Simulation summary

HSE06+D3(BJ) run on monoclinic InTeI (C2/m), bromine on the iodine site (Br(I)), on 1 of 12 sublattice sites finished: calculated maximum bandgap in the neighbourhood of the Fermi energy = 1.867 eV, calculated ε(lowest unoccupied) − ε(highest occupied) = 1.867 eV
r2SCAN run on rhombohedral In6GaP3As4 (R3m) finished: calculated maximum bandgap in the neighbourhood of the Fermi energy = 0.328 eV, calculated ε(lowest unoccupied) − ε(highest occupied) = 0.328 eV
HSE03 run on brownmillerite-type C2A, molybdenum on the aluminum site (Mo(Al)) (6-fold site), on 1 of 8 sublattice sites finished: calculated maximum bandgap in the neighbourhood of the Fermi energy = 2.635 eV, calculated ε(lowest unoccupied) − ε(highest occupied) = 2.635 eV, net spin magnetic moment per cell = 3 μ_B, maximum spin magnetic moment on a single atom = 1.806 μ_B
TM run on reidite (zirconium(IV) silicate) (I4_1/a), platinum on the zirconium site (Pt(Zr)), on 1 of 4 sublattice sites finished: calculated maximum bandgap in the neighbourhood of the Fermi energy = 2.042 eV, calculated ε(lowest unoccupied) − ε(highest occupied) = 2.042 eV; vs experiment: undoped ZrSiO4 (phase not stated): band gap 6.5 eV
SCAN run on rhombohedral diindium trisulfide (R-3c), palladium on the indium site (Pd(In)), 25% Pd doping finished: calculated maximum bandgap in the neighbourhood of the Fermi energy = 0.792 eV, calculated ε(lowest unoccupied) − ε(highest occupied) = 0.000 eV; vs experiment: undoped In2S3 (I41/amd): band gap 2.1 eV
DD-r2SCANH run on orthorhombic magnesium silicon nitride finished: calculated maximum bandgap in the neighbourhood of the Fermi energy = 6.652 eV, calculated ε(lowest unoccupied) − ε(highest occupied) = 6.652 eV; vs experiment: band gap 5.6 eV (wurtzite-type superstructure, orthorhombic, powder, X-ray absorption and emission spectroscopy)
r2SCAN50 run on triclinic SrGe2O5 (P-1), silicon on the germanium site (Si(Ge)) (site 1 of 3), on 1 of 8 sublattice sites finished: calculated maximum bandgap in the neighbourhood of the Fermi energy = 8.597 eV, calculated ε(lowest unoccupied) − ε(highest occupied) = 8.597 eV
HSE06 run on monoclinic YSc2InN4 (C2/m) finished: calculated maximum bandgap in the neighbourhood of the Fermi energy = 1.823 eV, calculated ε(lowest unoccupied) − ε(highest occupied) = 1.823 eV